First-principles data

When trigonal GePbCSn (space group P3m1) (under biaxial strain of +1.5% in the (0001) plane) is calculated with PET-OMat-S (machine-learned potential), the volume is 25 Å³ per atom.
When tetragonal GeWO5 (space group I4mm) is calculated with HSE06@PBE, the calculated smallest direct gap is 4.129 eV.
When a sheet of SnPbCl4 (uniaxial strain of +2% parallel to the shortest primitive vector) is calculated with HSE06@PBE (remark: doubtful: the step to a band edge, which was taken from another method's bands, may not hold here), the ionization potential is 7.4 eV.
When cubic Ca3CTe (space group Pm-3m) is calculated with TPSS, the formation energy is -0.7 eV per atom.
When orthorhombic Pt2Mn5Re (space group Amm2) is calculated with MACE-MPA-0 (machine-learned potential), the shear modulus (Hill average) is 78.42 GPa, the Young's modulus (Hill average) is 193.9 GPa, the Poisson's ratio (Hill average) is 0.236, the longitudinal speed of sound in a polycrystal is 4.186 km/s, the transverse speed of sound in a polycrystal is 2.460 km/s and the elastic Debye temperature is 339.8 K.
When orthorhombic MnInSr2O5F (space group Pmmm) is calculated with DFT-PBEsol (remark: not the ground state; without LO-TO splitting), the highest zone-center phonon frequency is 841 cm⁻¹.
We ran DFT (LDA) on B2 CuSc (space group Pm-3m) and found that its volume is 16 Å³ per atom. As measured, it has a volume of 17.26 Å³/atom (diffraction).
We ran DFT-r2SCAN on La5Re3CoO16 (space group P-1) and found that its largest spin moment on one atom is 2.690 μB.
When orthorhombic Sn2GeSi7 (space group Imm2) (+1.5% shear deformation between [001] and [100]) is calculated with PET-MAD-S 1.6 (machine-learned potential), the energy relative to the unstrained cell is 0.785 meV/atom and the shear stress is 0.754 GPa.
When CoCuSnBi (space group P3m1) (on the lattice of AuCuSnBi) is calculated with r2SCAN+rVV10, the density of states within about 0.2 eV of the Fermi level is 0.657 states/eV per atom, the mean Fermi velocity is 4.786 10⁵ m/s, the spin polarisation near the Fermi level is -35.46 % and the largest spin moment on one atom is 1.562 μB.
When 2H-CuGaO2 (space group P63/mmc) (+3% biaxial strain in the (0001) plane) is calculated with DFT-PBE, the strain normal to the (0001) plane is -1.228 %.
We ran DFT-PBEsol on trigonal ZnAgLuP2 (space group P3m1) (+2% uniaxial deformation along [0001]) and found that its mean transverse strain is -0.510 %.
We ran Stillinger-Weber (force field) on rhombohedral Zn3Cd2SeTe4 (space group R3m) (-0.8% uniaxial deformation along [1-100]) and found that its volume is 29 Å³ per atom.
We ran DFT-r2SCAN on rhombohedral NiPtRu2Si8 (space group R3m) and found that its formation energy is -0.3 eV per atom.
When monoclinic ZnAg4V3O8 (space group C2/m) is calculated with DFT-r2SCAN, the net magnetic moment is 0.1 μB per atom.
When orthorhombic Ge15C (space group Amm2) is calculated with DFT-PBEsol, the density of states within about 0.4 eV of the Fermi level is 0.087 states/eV per atom.